Computed values

Formula, Symmetry, System, Functional, Remark, Result, experiment
monoclinic Br1 Cl1 Pb3 S2, "Cm, monoclinic", -, HSE06 hybrid DFT, -, calculated bandgap 2.1 eV, -
Pb2Sn2Se2STe, Cm, -, PET-OMat-S (machine-learned potential), without LO-TO splitting, highest optical phonon frequency at Γ 160 cm-1, -
LaSeF, P4/nmm, on the lattice of LaSF, HSE06 hybrid DFT, -, calculated minimum vertical band gap 1.799 eV, unstrained LaSeF (P4/nmm): band gap 2.2 eV
orthorhombic C2 Ta1 V1, "Pmmn, orthorhombic", -, MACE-MPA-0 (machine-learned potential), -, lowest zone-centre optic mode frequency (negative when imaginary) 103.6 cm-1, -
SrTaP2O8, C2/m, -2% biaxial strain in the (001) plane, r2SCAN meta-GGA, -, V/N 13 Å³/atom, -
orthorhombic O8 Si2 Ti1 W1, "Imm2, orthorhombic", -, HSE06 hybrid DFT, -, largest local magnetic moment (spin contribution) 0.829 Bohr magnetons, -
trigonal K1 La1 Li2 P2, "P-3m1, trigonal", -, DFT (PBEsol), -, E_form -0.9 eV per atom, -
TiRh3, Pm-3m, +1.5% uniaxial strain along [111], r2SCAN meta-GGA, without LO-TO splitting, highest optical phonon frequency at Γ 226 cm-1, -
monoclinic Mo1 S1 Se1, "Cm, monoclinic", +1.5% (100) biaxial strain, r²SCAN+D3(BJ), -, longest Se bond length in the first coordination shell 2.542 Å; out-of-plane strain normal to (100) -0.852 %, -
Ta3N2S, P63/mmc, -, r2SCAN meta-GGA, -, V/N 12 Å³/atom, -
rhombohedral C1 Ge8 Si1, "R3m, rhombohedral", -, HISS, -, V/N 20 Å³/atom, -
SrCaS2, P4/mmm, "+3% biaxial strain in the (001) plane, other dimensions held", r2SCAN meta-GGA, -, average nearest-neighbor distance 2.944 Å; minimum first-shell coordination distance d_min of Sr 2.944 Å; longest Sr bond length in the first coordination shell 3.034 Å, -
rhombohedral Cu1 Ir1 Sr1 Zn1, "R3m, rhombohedral", under uniaxial strain of -1% in the [1-100] direction, r²SCAN+SOC, -, mean density of states in a window of roughly ±0.2 eV centred on EF 0.422 states/eV per atom; average Fermi velocity 4.749 10⁵ m/s; strain-induced change in total energy 0.962 meV/atom; uniaxial stress (tension positive) -1.428 GPa, -
ZrTe, P4/nmm, -, vdW-DF3-opt1, -, calculated bandgap 0.0 eV, -
hexagonal Be5 Zr1, "P6/mmm, hexagonal", -, DFT (PBEsol), -, V/N 10 Å³/atom, -
Sn2Cd3SSe4, R3m, -, vdW-DF2, -, E_form -0.5 eV per atom, -
cubic F6 Tl2 V1, "Fm-3m, cubic", "+1.6% [111] uniaxial strain, lateral dimensions fixed", optB88-vdW, -, spin polarisation near the Fermi level 100 %; largest local magnetic moment (spin contribution) 0.953 Bohr magnetons, -
orthorhombic Al3 B1 N1 P3, "Pmm2, orthorhombic", -, HSE06 hybrid DFT, doubtful, orientationally averaged effective hole mass (harmonic average) 0.521 mₑ, -
orthorhombic Ca1 H1 N1, "Pnma, orthorhombic", lattice fixed to that of SrHN, GW (G₀W₀@PBE), -, calculated bandgap 2.9 eV, -
SnSTe, P3m1, -, r²SCAN+D3(BJ), -, E_form -0.3 eV per atom, -
monoclinic Cd1 S2 Sn1, "C2/m, monoclinic", -, r2SCAN meta-GGA, -, unit-cell parameter a 13.17 Å; unit cell dimension b 3.992 Å; c-axis length 6.929 Å; mass density 5.461 g/cm3; average nearest-neighbor distance 2.768 Å; conventional unit cell angle β 99.71 °, -
hexagonal Ag4 Au1 In3, "P-6m2, hexagonal", -, MS-B86bl, doubtful: it includes the strain energy of another functional's geometry, E_form 0.0 eV per atom, -
tetragonal Cd2 Se1 Te1, "I-42d, tetragonal", -, PET-OMat-S (machine-learned potential), without LO-TO splitting, highest optical phonon frequency at Γ 167 cm-1, -
rhombohedral I6 In2 Rb1 Sc1, "R3, rhombohedral", lattice fixed to that of RbYIn2I6, DFT (PBEsol), -, static k value 12, -
monoclinic C1 Ge1 Si3 Sn5, "Cm, monoclinic", "ε_biax = -4.5% in the (001) plane, all other strains zero", PET-OMat-S (machine-learned potential), -, strain-induced change in total energy 48.27 meV/atom; half-trace of the in-plane stress tensor (compression negative) -7.428 GPa, -
cubic As1 Cs2 F6 Rb1, "Fm-3m, cubic", under uniaxial strain of -0.8% in the [110] direction, DFT (PBEsol), -, lowest zone-centre optic mode frequency (negative when imaginary) -56.36 cm-1, -
MoZn7, Fm-3m, -, HSE06 hybrid DFT, -, mean density of states in a window of roughly ±0.2 eV centred on EF 0.248 states/eV per atom, -
ScTaAg, P4/nmm, -, r2SCAN meta-GGA, -, c-axis resistivity scaling figure of merit (ρ0λ) 21.20 10⁻¹⁶ Ω m², -
hexagonal Nb2 Ti1, "P63/mmc, hexagonal", -, PET-OMat-S (machine-learned potential), -, highest Γ-point phonon frequency of the simulation cell 249.8 cm-1, -
3R-molybdenum disulphide, "R3m, rhombohedral", under uniaxial strain of +1.5% in the [11-20] direction, rev-vdW-DF2, without LO-TO splitting, highest optical phonon frequency at Γ 454 cm-1, "unstrained MoS2 (P63/mmc): highest zone-centre phonon 470 cm⁻¹ (300 K, infrared reflectivity)"
tetragonal Hf1 S8 Si2 Ti1, "I-4m2, tetragonal", under uniaxial strain of -2.25% in the [100] direction, HSE06 hybrid DFT, -, calculated minimum vertical band gap 2.067 eV, -
tetragonal Ag1 Cu1 In2 Te4, "I-4, tetragonal", P = 1 GPa, HSE06 hybrid DFT, -, lowest zone-centre optic mode frequency (negative when imaginary) 39.64 cm-1, -